With PBE+U, we obtain for Co2Os2O7 (Fd-3m) a cell volume per atom of 11.3 Å3/atom.

Calculations on YVSe₄ (Cmc2₁) (under an applied pressure of 1.5 GPa) with PET-OMat-S (machine-learned potential) yield a cell volume per atom of 23.4 Å3/atom.

Calculations on CdPdO₂ (Pmna) with DFT (PBE) yield a cell volume per atom of 14.6 Å3/atom.

With vdW-DF-cx, we obtain for MgAg (Pm-3m) a cell volume per atom of 18.0 Å3/atom. When it is measured, the volume is 18.00 Å³/atom (diffraction).

With DFT (PBE), we obtain for MnFe6Pt (Cmmm) a cell volume per atom of 12.2 Å3/atom.

Calculations on RuNiAl₂ (P4/mmm) (-1.5% (001) biaxial strain) with PET-OMat-S (machine-learned potential) yield a cell volume per atom of 12.6 Å3/atom.

With DFT (LDA), we obtain for sphalerite-type CdSe a cell volume per atom of 27.0 Å3/atom. Measurements on CdSe (P63mc) find a volume of 28.05 Å³/atom (diffraction).

With SCAN, we obtain for NaCl-type KI (under an applied pressure of 2 GPa) a cell volume per atom of 39.3 Å3/atom. When KI (Fm-3m) at ambient pressure is measured, the volume is 44.09 Å³/atom (diffraction).

With EAM (force field), we obtain for CoCu₂Ag (P2/m) a cell volume per atom of 13.3 Å3/atom.

Calculations on ordered In₀.₇₅Ga₀.₂₅S (Cmmm) with DFT (r2SCAN) yield a cell volume per atom of 21.9 Å3/atom.

With DFT (r2SCAN), we obtain for ReSnS2Te2 (Imm2) (-0.5% biaxial strain in the (100) plane) a cell volume per atom of 27.8 Å3/atom.

Calculations on ordered Ta₀.₅Nb₀.₅C (P4/mmm) (uniaxially strained by -0.75% along [110]) with DFT (r2SCAN) yield a cell volume per atom of 11.2 Å3/atom.

Calculations on CaAl₂HfO₆ (R32) with SevenNet-l3i5 (machine-learned potential) yield a cell volume per atom of 10.0 Å3/atom.

With optB88-vdW, we obtain for BaSrTi₂O₆ (P4mm) (+3% (001) biaxial strain) a cell volume per atom of 13.1 Å3/atom.

With PET-OMAD-S (machine-learned potential), we obtain for MnP-type NiGe a cell volume per atom of 13.1 Å3/atom. As measured, it has a volume of 13.40 Å³/atom (diffraction).

Calculations on CoCuAl2 (P4/mmm) with MACE-MPA-0 (machine-learned potential) yield a cell volume per atom of 12.3 Å3/atom.

Calculations on cubic PbHfO₃ (Pm3̄m) with DFT (r2SCAN) yield a cell volume per atom of 14.0 Å3/atom. Experiment gives PbHfO3 (Pbam) a volume of 13.97 Å³/atom (diffraction).

With DFT (PBEsol), we obtain for FeCo2NiB4 (Amm2) (-1.2% uniaxial strain along [001]) a cell volume per atom of 7.6 Å3/atom.

With WC, we obtain for B2 YZn a cell volume per atom of 21.8 Å3/atom. In experiments on YZn (Pm-3m), the volume is 22.56 Å³/atom (diffraction).

Calculations on Ga₃AlAs₃Bi (Pm) with DFT (PBEsol) yield a cell volume per atom of 24.9 Å3/atom.

Calculations on ordered W₀.₂₅Mo₀.₇₅S₂ (Imm2) (uniaxially strained by +0.75% along [100]) with PBE+D3(BJ) yield a cell volume per atom of 17.4 Å3/atom.

With PET-MAD-S 1.6 (machine-learned potential), we obtain for FeNiB₂ (Pmn2₁) (+1.2% (001) biaxial strain) a cell volume per atom of 7.8 Å3/atom.

Calculations on ordered Ge₂.₅Si₀.₅N₄ (Pm) (-1% (100) biaxial strain) with PET-OMAD-S (machine-learned potential) yield a cell volume per atom of 11.9 Å3/atom.

With DFT (r2SCAN), we obtain for ZnO (F-43m) a cell volume per atom of 11.9 Å3/atom. As measured, ZnO (P63mc) has a volume of 11.90 Å³/atom (293 K, diffraction).

Calculations on L12 TiAl₃ with MACE-MPA-0 (machine-learned potential) yield a cell volume per atom of 15.5 Å3/atom.

Calculations on In2Ga2AlSb5 (Imm2) (-3% biaxial strain in the (001) plane) with SevenNet-l3i5 (machine-learned potential) yield a cell volume per atom of 31.5 Å3/atom.

Calculations on CaZnO₂ (P3m1) (+2% (0001) biaxial strain) with DFT (PBEsol) yield a cell volume per atom of 11.8 Å3/atom.

Calculations on KNbO3 (R-3) with DFT (PBEsol) yield a cell volume per atom of 15.0 Å3/atom. In experiments on KNbO3 (P4mm), the volume is 12.98 Å³/atom (diffraction).

Calculations on ordered In₁.₅Ga₀.₅O₃ (R3) (+2% (0001) biaxial strain) with DFT (PBEsol) yield a cell volume per atom of 12.2 Å3/atom.

With rigid-ion Morse (force field), we obtain for ordered Mg₀.₆₂₅Zn₀.₃₇₅O (R3m) (+0.5% (0001) biaxial strain) a cell volume per atom of 9.5 Å3/atom.

With DFT (PBE), we obtain for NiFe (Pm3̄m) (under an applied pressure of 7.5 GPa) a cell volume per atom of 11.2 Å3/atom. Experiment gives NiFe (P4/mmm) at ambient pressure a volume of 11.49 Å³/atom (diffraction).

Calculations on NbSn₂S₆ (P3̄m1) (under an applied pressure of 3 GPa) with r²SCAN+rVV10 yield a cell volume per atom of 20.3 Å3/atom.